Calculated properties

Crystal	Symmetry	System	Theory	Result	measured
InGaAlSb3	Cm	-	DFT (r2SCAN)	lattice constant a 14.73 Å; lattice constant b 4.444 Å; lattice constant c 6.291 Å	-
LaP2 (lanthanum diphosphide)	Cc	-	DFT (r2SCAN)	lattice constant a 12.60 Å; lattice constant b 14.03 Å; lattice constant c 8.881 Å; β of the conventional cell 134.6 °	a = 12.505, b = 13.942, c = 8.883 Å (on the paper's own axes)
InAlAsSb	Pmmn	-	DFT (PBEsol)	lattice constant a 5.015 Å; lattice constant b 5.629 Å; lattice constant c 6.330 Å; density 6.291 g/cm³; mean distance to the nearest neighbour 2.824 Å; shortest distance between two atoms 2.820 Å	-
Sr4GeTeI2	P2/m	P substituting for Ge, 1 in 4	DFT (r2SCAN)	lattice constant a 8.255 Å; lattice constant b 4.701 Å; lattice constant c 8.301 Å; mean distance from the doped site to its 6 nearest neighbours 3.066 Å; change in volume per atom -2.245 %	-
Ga6AlAs7	Imm2	-	DFT (r2SCAN)	lattice constant a 4.011 Å; lattice constant b 28.05 Å; lattice constant c 5.667 Å	-
LaPd6Bi	P4/mmm	gold on the palladium site (Au(Pd)) (next to 4 La and 8 Pd), 1 in 24	DFT (r2SCAN)	lattice constant a 4.200 Å; lattice constant c 8.159 Å; mean distance from the doped site to its 12 nearest neighbours 2.984 Å; change in volume per atom 0.581 %	-
Pd13Al9	P-3m1	platinum on the palladium site (Pt(Pd)) (site 1 of 4), 1 in 26	DFT (r2SCAN)	lattice constant a 8.369 Å; lattice constant c 5.396 Å; mean distance from the doped site to its 14 nearest neighbours 2.852 Å; change in volume per atom 0.103 %	-
Fe4CoPd2Cu	P4/mmm	-	DFT (PBEsol)	lattice constant a 5.142 Å; lattice constant c 3.681 Å; density 9.534 g/cm³; mean distance to the nearest neighbour 2.526 Å; mean distance from Cu to its 12 nearest neighbours 2.610 Å	-
KTaO3	Pm-3m	S substituting for O, 2.38% S	hybrid DFT (HSE06)	lattice constant a 4.015 Å; mean distance from the doped site to its 2 nearest neighbours 2.336 Å; change in volume per atom 2.133 %	-
VMoO5 (vanadyl molybdate)	P4/n	germanium on the oxygen site (Ge(O)) (2-fold site), 1 in 20	DFT (PBEsol)	lattice constant a 6.591 Å; lattice constant c 4.296 Å; mean distance from the doped site to its 2 nearest neighbours 1.914 Å; change in volume per atom -2.708 %	-
Sr2BN2F	Pnma	As substituting for N (6-fold site), 1 in 16	hybrid DFT (HSE06)	lattice constant a 9.920 Å; lattice constant b 3.964 Å; lattice constant c 10.43 Å; mean distance from the doped site to its nearest neighbour 1.878 Å; change in volume per atom 3.986 %	-
Y5Sn3	P6_3/mcm	strontium on the yttrium site (Sr(Y)) (15-fold site), 1 in 20	DFT (r2SCAN)	lattice constant a 8.977 Å; lattice constant c 6.645 Å; mean distance from the doped site to its 15 nearest neighbours 3.734 Å; change in volume per atom 1.306 %	-
CsRbAg2HfSe4	P2	-	DFT (r2SCAN)	lattice constant a 6.308 Å; lattice constant b 6.281 Å; lattice constant c 7.717 Å	-
La2Sn2O7 (lanthanum stannate)	Fd-3m	germanium on the oxygen site (Ge(O)) (next to 2 Sn), 1 in 28	hybrid DFT (HSE06)	lattice constant a 10.84 Å; mean distance from the doped site to its 2 nearest neighbours 2.423 Å; change in volume per atom 3.989 %	-
Sr2Mg4Sn3Ge	C222	As substituting for Sn (4-fold site), 1 in 9	DFT (PBEsol)	lattice constant a 6.647 Å; lattice constant b 6.642 Å; lattice constant c 11.81 Å; mean distance from the doped site to its 4 nearest neighbours 2.657 Å; change in volume per atom -1.113 %	-
BaVNiP2	I-4m2	-	DFT (r2SCAN)	lattice constant a 3.904 Å; lattice constant c 12.78 Å; density 5.268 g/cm³; mean distance to the nearest neighbour 2.526 Å; mean distance from P to its 4 nearest neighbours 2.312 Å	-
Ag5Cu	P-3m1	-	DFT (r2SCAN)	lattice constant a 2.872 Å; lattice constant c 13.77 Å	-
Zr3SnN	Cmcm	Ge substituting for Sn, 1 in 6	DFT (r2SCAN)	lattice constant a 3.486 Å; lattice constant b 11.66 Å; lattice constant c 8.914 Å; mean distance from the doped site to its 8 nearest neighbours 2.888 Å; change in volume per atom -1.439 %	-
Hf3Si2	P4/mbm	palladium on the silicon site (Pd(Si)), 12.5% Pd	DFT (r2SCAN)	lattice constant a 7.041 Å; lattice constant c 3.664 Å; mean distance from the doped site to its 9 nearest neighbours 2.778 Å; change in volume per atom 1.263 %	-
Co2FeAl	Fm-3m	Ag substituting for Co, 6.25% Ag	DFT (r2SCAN)	lattice constant a 5.715 Å; mean distance from the doped site to its 8 nearest neighbours 2.575 Å; change in volume per atom 3.022 %	-
NiCr2TiO6	R3	Bi substituting for Ti, 1 in 4	DFT (r2SCAN)	lattice constant a 5.062 Å; lattice constant c 13.61 Å; mean distance from the doped site to its 6 nearest neighbours 2.243 Å; change in volume per atom 2.562 %	-
MgPb3S4	C2/m	-	DFT (PBEsol)	lattice constant a 6.957 Å; lattice constant b 4.032 Å; lattice constant c 27.00 Å	-
CaPt3B	P-6m2	C substituting for B, 1 in 6	DFT (r2SCAN)	lattice constant a 5.463 Å; lattice constant c 2.988 Å; mean distance from the doped site to its 6 nearest neighbours 2.157 Å; change in volume per atom -0.250 %	-
BaSrBiAt	R3m	calcium on the strontium site (Ca(Sr)), 1 in 7	DFT (r2SCAN)	lattice constant a 5.042 Å; lattice constant c 24.79 Å; mean distance from the doped site to its 6 nearest neighbours 3.495 Å; change in volume per atom -0.783 %	-
ZrNiGe half-Heusler	-	boron on the germanium site (B(Ge)), 1 in 8	DFT (r2SCAN)	lattice constant a 5.824 Å; mean distance from the doped site to its 4 nearest neighbours 2.496 Å; change in volume per atom -1.655 %	-
TiMnO4	P21/c	-	DFT (r2SCAN)	lattice constant a 5.354 Å; lattice constant b 4.506 Å; lattice constant c 5.337 Å	-
LiF (lithium fluoride)	I4/mmm	oxygen on the fluorine site (O(F)), under -1.6% of biaxial strain in the (001) plane, 12.5% O	DFT (PBEsol)	lattice constant a 2.785 Å; lattice constant c 4.077 Å; change in volume per atom 0.680 %	-
alpha-cristobalite silica	-	-	DFT (r2SCAN)	lattice constant a 4.984 Å; lattice constant c 6.926 Å	a = 4.969, c = 6.925 Å (α-cristobalite)
Ba2AgGa3	Fmmm	-	DFT (r2SCAN)	lattice constant a 9.084 Å; lattice constant b 9.806 Å; lattice constant c 15.76 Å	-
ZnGa2GeO6	P-3m1	N substituting for O (next to 3 Ga), 1 in 24	DFT (r2SCAN)	lattice constant a 3.026 Å; lattice constant c 14.17 Å; mean distance from the doped site to its 3 nearest neighbours 1.838 Å; change in volume per atom 0.028 %	-
Rb2MgCdF6	P4/mmm	bismuth on the cadmium site (Bi(Cd)), 1 in 4	DFT (r2SCAN)	lattice constant a 6.036 Å; lattice constant c 4.365 Å; mean distance from the doped site to its 6 nearest neighbours 2.259 Å; change in volume per atom 4.520 %	-
K2Li2SeTe	P4mm	bismuth on the tellurium site (Bi(Te)), 1 in 4	DFT (r2SCAN)	lattice constant a 4.655 Å; lattice constant c 7.635 Å; mean distance from the doped site to its 4 nearest neighbours 2.924 Å; change in volume per atom 1.335 %	-